Simulation summary

Task: estimate the SevenNet-0 (machine-learned potential) result for MoCoNiSi$_6$ (P3m1, No. 156).
Answer: volume 14 Å³ per atom

Task: estimate the r²SCAN result for ordered Cd$_{0.5}$Zn$_{0.5}$S (R3m, No. 160) (-0.8% axial strain in the [0001] direction).
Answer: volume 22 Å³ per atom

Task: estimate the PBE+D3(BJ) result for HfAsI (P3m1, No. 156) ((0001) biaxial strain, ε = -2%).
Answer: volume 26 Å³ per atom

Q: What does GGA-PBEsol give for ordered Ga$_{0.875}$Al$_{0.125}$Sb (Pmm2, No. 25) ((001) biaxial strain, ε = -1.6%)?
A: The volume is 28 Å³ per atom.

Q: What does PET-OMat-S (machine-learned potential) give for ordered GaSb$_{0.25}$As$_{0.75}$ (I$\bar{4}$2m, No. 121)?
A: The volume is 25 Å³ per atom.

Task: estimate the SCAN result for MnTe (P6$_3$/mmc, No. 194) (remark: not the ground state; doubtful: it relaxed to a cell whose proportions differ from the given one's by over 8%).
Answer: volume 25 Å³ per atom
Measurements on MnTe (Fm-3m) find a volume of 26.73 Å³/atom (diffraction).

Q: What does GGA-PBEsol give for K$_2$Zn$_6$O$_7$ (P4$_2$/mnm, No. 136) ((001) biaxial strain, ε = -1.6%)?
A: The volume is 13 Å³ per atom.
When unstrained K2Zn6O7 (P42nm) is measured, the volume is 13.20 Å³/atom (diffraction).

Task: estimate the MACE-MPA-0 (machine-learned potential) result for hexagonal Ni$_2$P.
Answer: volume 11 Å³ per atom
Measurements on Ni2P (P-62m) find a volume of 11.17 Å³/atom (diffraction).

Q: What does GGA-PBEsol give for PbHfO$_3$ (I4/m, No. 87)?
A: The volume is 17 Å³ per atom.
Experiment gives PbHfO3 (Pbam) a volume of 14.12 Å³/atom (diffraction).

Q: What does GGA-PBEsol give for cubic Na$_3$Sb?
A: The volume is 26 Å³ per atom.
Measurements on Na3Sb (P63/mmc) find a volume of 29.48 Å³/atom (diffraction).

Q: What does SevenNet-0+D3(BJ) (machine-learned potential) give for BiSbS$_2$I$_2$ (Pmn2$_1$, No. 31)?
A: The volume is 29 Å³ per atom.

Task: estimate the GGA-PBEsol result for TiWN$_2$ (P4/mmm, No. 123).
Answer: volume 10 Å³ per atom